{"formula": "CrNi2Al", "sg": "Fm-3m", "xc": "hybrid DFT (HSE06)", "computed band-gap energy [eV]": 0.0}
{"formula": "Al3SbSeS2", "sg": "Cm", "xc": "r²SCAN+rVV10", "computed band-gap energy [eV]": 0.0}
{"formula": "ZrTaRu2", "sg": "P4/mmm", "case": "uniaxially strained by +2.4% along [100], zero transverse strain", "xc": "DFT-PBEsol", "computed band-gap energy [eV]": 0.0}
{"formula": "Y3CoZn2", "sg": "P4/mmm", "xc": "WC", "computed band-gap energy [eV]": 0.0}
{"formula": "Sr2UNiO6", "sg": "Fm-3m", "xc": "DFT (r2SCAN)", "computed band-gap energy [eV]": 1.1}
{"formula": "ZrNbSe4", "sg": "P2/m", "case": "under uniaxial strain of -3% in the [001] direction", "xc": "hybrid DFT (HSE06)", "computed band-gap energy [eV]": 0.0}
{"formula": "Hf6CN2", "sg": "P-31m", "case": "-1.5% biaxial strain in the (10-10) plane", "xc": "r²SCAN-L", "computed band-gap energy [eV]": 0.0}
{"formula": "CsYCdCl6", "sg": "P312", "case": "in the CsScCdCl6 lattice", "xc": "r²SCAN0", "computed band-gap energy [eV]": 6.9}
{"formula": "CaLaSeS", "sg": "P4mm", "xc": "hybrid DFT (HSE06)", "computed band-gap energy [eV]": 0.0}
{"formula": "Ti2TaNbCo2Al10", "sg": "I4/mmm", "xc": "PBEsol+SOC", "computed band-gap energy [eV]": 0.0}
{"formula": "NaLi2AcSb2", "sg": "P-3m1", "xc": "hybrid DFT (HSE06)", "computed band-gap energy [eV]": 0.8}
{"formula": "Cu3VSe2Te2", "sg": "R3m", "xc": "hybrid DFT (HSE06)", "computed band-gap energy [eV]": 1.4}
{"formula": "Cs3KAg2As2", "sg": "Pm", "case": "on the lattice of Cs3KAg2P2", "xc": "TPSS", "computed band-gap energy [eV]": 1.1}
{"formula": "Al2Se3", "sg": "Pna2_1", "case": "under uniaxial strain of -1.6% in the [100] direction", "xc": "GW (G₀W₀@r²SCAN)", "computed band-gap energy [eV]": 2.1, "experimental value": "unstrained Al2Se3 (α): band gap = 3.1 eV"}
{"formula": "Ba3RuO6", "sg": "C2/m", "xc": "DFT (r2SCAN)", "computed band-gap energy [eV]": 0.0}
{"formula": "CS14", "sg": "R-3m", "case": "at 4 GPa", "xc": "GW (G₀W₀@PBE)", "computed band-gap energy [eV]": 3.6}
{"formula": "Ba2IrZnO6", "sg": "Fm-3m", "xc": "hybrid DFT (HSE06)", "remark": "doubtful", "computed band-gap energy [eV]": 1.5}
{"formula": "Ga3Al4P6As", "sg": "R3m", "case": "under biaxial strain of +3.6% in the (0001) plane", "xc": "evGW0@PBEsol", "computed band-gap energy [eV]": 1.7}
{"formula": "SrSnP2O8", "sg": "C2/m", "xc": "SOGGA11-X", "computed band-gap energy [eV]": 7.9, "experimental value": "SrSnP2O8 (phase not stated): optical gap = 3.76 eV (UV absorption edge, UV-Vis absorption)"}
{"formula": "NbW3Se7Te", "sg": "P3m1", "case": "under uniaxial strain of +3% in the [1-100] direction", "xc": "GFN1-xTB (tight binding)", "computed band-gap energy [eV]": 0.0}
{"formula": "AgAlHBr3", "sg": "P1", "xc": "DFT-PBEsol", "computed band-gap energy [eV]": 3.7}
{"formula": "Mo2Se", "sg": "P-3m1", "xc": "hybrid DFT (HSE06)", "computed band-gap energy [eV]": 0.0}
{"formula": "Nb2AlN", "sg": "P6_3/mmc", "case": "(10-10) biaxial strain, ε_∥ = +2.4%, ε_⊥ = 0", "xc": "DFT-PBEsol", "computed band-gap energy [eV]": 0.0}
{"formula": "AlTi4Mo5", "sg": "P4/mmm", "xc": "DFT (r2SCAN)", "computed band-gap energy [eV]": 0.0}
{"formula": "Ta4Pd3Au", "sg": "Pm", "case": "under biaxial strain of +0.5% in the (100) plane", "xc": "hybrid DFT (HSE06)", "computed band-gap energy [eV]": 0.0}
{"formula": "RuRhCo", "sg": "Pmm2", "xc": "DFT (LDA)", "computed band-gap energy [eV]": 0.0}
{"formula": "Y2Ir4InGe3", "sg": "P-4m2", "xc": "DFT-PBEsol", "computed band-gap energy [eV]": 0.0}
{"formula": "A15 Nb3Ge", "case": "under biaxial strain of -1% in the (111) plane", "xc": "DFT (r2SCAN)", "computed band-gap energy [eV]": 0.0, "experimental value": "unstrained Nb3Ge (Pm-3n): band gap = 0 eV (a metal, no gap)"}
{"formula": "In4Al3Sb7", "sg": "R3m", "case": "ordered, space group R3m, 14% unlike pairs", "xc": "DFT-PBEsol", "computed band-gap energy [eV]": 0.1}
{"formula": "CS2", "sg": "Cmce", "case": "at 4 GPa", "xc": "GW (G₀W₀@r²SCAN)", "computed band-gap energy [eV]": 4.2}
{"formula": "ScRuZn5", "sg": "P4/mmm", "case": "under biaxial strain of +1.2% in the (001) plane", "xc": "DFT (LDA)", "computed band-gap energy [eV]": 0.0}
{"formula": "In6S7", "sg": "P2_1/m", "case": "under biaxial strain of -0.75% in the (001) plane", "xc": "BEEF-vdW", "computed band-gap energy [eV]": 0.3, "experimental value": "unstrained In6S7 (P21/m): band gap = 0.93 eV (optical band-edge spectroscopy)"}